First-principles data

[DFT (PBEsol)] Fe6CoNi5 (space group P4/mmm): average volume per atom = 10.8 Å³ per atom
[DFT (PBEsol)] AuAg9InSn (space group Pm): average volume per atom = 17.5 Å³ per atom
[DFT (PBEsol)] ordered Sc0.5In0.5N (space group R-3m), (11-20) biaxial strain, ε = +2%: average volume per atom = 12.2 Å³ per atom
[DFT (LDA)] PbHgTe2 (space group R-3m): average volume per atom = 29.0 Å³ per atom
[SevenNet-0+D3(BJ) (machine-learned potential)] 4H-SiC (space group P63mc): average volume per atom = 10.3 Å³ per atom [observed: SiC (R3m): volume = 10.36 Å³/atom (diffraction)]
[DFT (PBE)] hexagonal cesium cadmium bromide, uniaxial [11-20] strain of -1%: average volume per atom = 37.1 Å³ per atom [observed: unstrained CsCdBr3 (P63mc): volume = 34.87 Å³/atom (293 K, diffraction)]
[DFT (PBEsol)] Pb2TeS (space group P-4m2): average volume per atom = 39.9 Å³ per atom
[SevenNet-l3i5 (machine-learned potential)] ScAl4BN6 (space group P3m1), at a pressure of 3 GPa: average volume per atom = 10.4 Å³ per atom
[vdW-DF] SbI4 (space group Imma): average volume per atom = 47.3 Å³ per atom
[MACE-MPA-0 (machine-learned potential)] AsGaAl2N4 (space group Pm): average volume per atom = 12.2 Å³ per atom
[PET-OMat-S (machine-learned potential)] KAlSiO4 (space group P31c): average volume per atom = 15.0 Å³ per atom [observed: volume = 14.32 Å³/atom (diffraction)]
[DFT (PBEsol)] IrPtCoAl3 (space group P4mm), uniaxial [100] strain of +0.8%: average volume per atom = 13.1 Å³ per atom
[GFN1-xTB (tight binding)] spinel MgGa2O4 (space group Fd-3m), +3% biaxial strain in the (001) plane: average volume per atom = 11.2 Å³ per atom
[DFT (PBEsol)] CdBeSeTe (space group P3m1): average volume per atom = 24.9 Å³ per atom
[DFT (PBEsol)] half-Heusler titanium cobalt antimonide: average volume per atom = 16.4 Å³ per atom
[PET-OMat-S (machine-learned potential)] RuFe2Pt (space group P4/mmm), uniaxial [110] strain of -1.6%: average volume per atom = 13.1 Å³ per atom